Simulation summary

PbMg2 (space group Fm-3m), based on the r2SCAN crystal structure
functional: HSE06 with spin-orbit coupling
calculated bandgap energy: 0.0 eV

CdEr2S4 (space group Fd-3m)
functional: AM05
volume per atom: 24 A^3/atom
experiment: volume = 24.42 Å³/atom (diffraction)